crystal & symmetry & system & experiment & theory & remark & result \\
\hline
Pb3Bi2Te6 & R-3m & - & - & rVV10 & - & calculated band gap 0.52 eV \\
Al4N3P & Cm & - & - & PBEsol & - & bulk modulus B 153 GPa \\
In5AlAs2Sb4 & P3m1 & (0001) biaxial strain, ε = -1% & - & PBEsol & - & lowest zone-centre optic mode frequency (negative when imaginary) 23.00 cm^-1 \\
Nb3Si5As & C2 & - & - & rev-vdW-DF2 & - & volume per atom 15.1 Å3/atom \\
NaCd2AlS4 & I-42m & - & - & r2SCAN & - & volume per atom 24.0 Å3/atom \\
Cd3ZnS4 & R3m & - & - & BLYP & doubtful: it includes the strain energy of another functional's geometry & ΔE_f -0.68 eV/atom \\
Rb2AgInI4 & P2/m & - & - & SCAN & - & calculated minimum direct band gap 3.031 eV \\
BaLa2ZnS5 & I4/mcm & - & - & SG4 & - & calculated minimum direct band gap 1.280 eV \\
BaAuSn3 & I4mm & - & volume 27.75 Å³/atom (293 K, diffraction) & PET-OMat-S (machine-learned potential) & - & volume per atom 29.5 Å3/atom \\
AlB2 & P6/mmm & -1% [0001] uniaxial strain & - & r2SCAN & - & ⟨ε_⊥⟩ -0.045 % \\
Sc2SSe2 & Immm & - & - & PBEsol on HSE06 bands + spin-orbit coupling & - & isotropic average of the electron mobility at room temperature 89.68 cm² V⁻¹ s⁻¹; 300 K hole mobility μ_p, avg. over crystal directions 145.8 cm² V⁻¹ s⁻¹ \\
BaGa2Se2Te2 & Cccm & - & - & PBE0 & - & calculated minimum direct band gap 2.672 eV \\
Sc2IrAg & P4/mmm & - & - & HSE06 & without LO-TO splitting & top zone-centre optical mode 271 cm^-1 \\
Sc2YGaN4 & R3m & - & - & r2SCAN & - & ΔE_f -1.56 eV/atom \\
Si5Ge & P3m1 & - & - & HSE06 & without LO-TO splitting & top zone-centre optical mode 516 cm^-1 \\
La3As2Se & Immm & - & - & SevenNet-0 (machine-learned potential) & without LO-TO splitting & top zone-centre optical mode 154 cm^-1 \\
Zn3STe2 & P-3m1 & - & - & r²SCAN+D3(BJ) & doubtful: it includes the strain energy of another functional's geometry & ΔE_f -0.34 eV/atom \\
AlSiS & R-3m & (0001) biaxial strain, ε = +0.75% & - & r²SCAN+rVV10 & - & volume per atom 21.6 Å3/atom \\
full-Heusler FeCo2Ga & - & -0.75% [111] uniaxial strain & - & SCAN+rVV10 & - & electronic DOS in a window of about ±0.2 eV centered on the Fermi energy 0.312 states/eV per atom; average Fermi velocity 5.712 10⁵ m/s; spin polarization around the Fermi energy 24.13 %; maximum local spin moment 2.874 μ_B; E_strained − E_unstrained 0.800 meV/atom; uniaxial normal stress (compression negative) -2.972 GPa \\
InSnBi & F-43m & - & - & PET-OMAD-S (machine-learned potential) & - & lowest zone-centre optic mode frequency (negative when imaginary) 75.81 cm^-1 \\
In2AlNSb2 & P3m1 & under 4 GPa & - & r²SCAN+rVV10 & - & electronic DOS in a window of about ±0.2 eV centered on the Fermi energy 0.163 states/eV per atom \\
SrWO4 & P2/c & - & SrWO4 (tetragonal, I41/a): formation enthalpy -1656 kJ/mol & PBEsol & - & ΔE_f -2.67 eV/atom \\
Mg2Cd2Zn2TeSe5 & Pm & - & - & HSE06 & - & calculated band gap 1.85 eV \\
Ga2AlBP4 & R3m & - & - & r²SCAN+SOC & - & ΔE_f -0.38 eV/atom \\